crystal  symmetry  system  theory  remark  result  measured
MoTa  Imma, orthorhombic  -  r2SCAN  -  lowest zone-center optical phonon frequency (negative if imaginary) 146.0 cm⁻¹; EPC constant λ 0.286; electronic MFP λ_e (T = 300 K) 14.15 nm  -
MoTiN  P4/nmm, tetragonal  -  r2SCAN  -  average volume per atom 11.8 A^3/atom  -
AlAcK2Se4  P2/m, monoclinic  -  MACE-MPA-0 (machine-learned potential)  -  compression modulus 34 GPa  -
Zn2HgCdSe4  P-42m, tetragonal  cell parameters taken from CdHgZn2S4  Stillinger-Weber (force field)  without LO-TO splitting  ω_max(Γ) 352 cm⁻¹  -
Al2Ga2As3Sb  Cmm2, orthorhombic  ε = +3% along [010], all other strain components zero  GFN1-xTB (tight binding)  -  lowest zone-center optical phonon frequency (negative if imaginary) 45.96 cm⁻¹  -
Pb2ZrTiO6  Pm  -  PBEsol  -  compression modulus 38 GPa  PbZr0.5Ti0.5O3 (alloy): bulk modulus 76 GPa (ceramic, sample possibly porous)
Li2AgAuSnS4  I222  -  PET-OMAD-S+D3(BJ) (machine-learned potential)  doubtful: it relaxed to a cell whose proportions differ from the given one's by over 8%  average volume per atom 18.7 A^3/atom  -
Sn2GeSiO8  Cmmm, orthorhombic  -  r2SCAN  -  unit cell dimension a 6.340 Å; b 6.475 Å; lattice parameter c 5.992 Å; density 6.293 g/cm³; mean nearest-neighbour (NN) spacing 1.858 Å  -
NaRhF6  R-3  -  PBEsol  doubtful: two programs disagree under PBEsol  lowest zone-center optical phonon frequency (negative if imaginary) 60.68 cm⁻¹  -
Ga2V3HfC2  P3m1, trigonal  -  r2SCAN  -  density 7.988 g/cm³; mean nearest-neighbour (NN) spacing 2.224 Å; unit cell dimension a 3.010 Å; lattice parameter c 13.11 Å; ⟨d⟩ from the Ga site to its 12 NNs 2.884 Å  -
aluminium telluride  I4_1md, tetragonal  -  WC  -  calculated smallest valence-to-conduction band gap at the same k-point 1.846 eV  Al2Te3 (hexagonal, P63mc): band gap 2.2 eV
gallium niobate  I-4, tetragonal  -  r2SCAN+rVV10  -  average volume per atom 23.6 A^3/atom  GaNbO4 (C2): volume 12.59 Å³/atom (diffraction)